Computed values

DFT (PBEsol) gives SrN2 [I4/mmm] a density of 4.322 g/cm³, a mean distance to the nearest neighbour of 1.663 Å, a lattice constant a of 3.777 Å, a lattice constant c of 6.228 Å and a mean distance from the Sr site to its 10 nearest neighbours of 2.692 Å. As measured, SrN2 (I4/mmm) has a = 3.805, c = 6.296 Å (298 K, powder X-ray diffraction).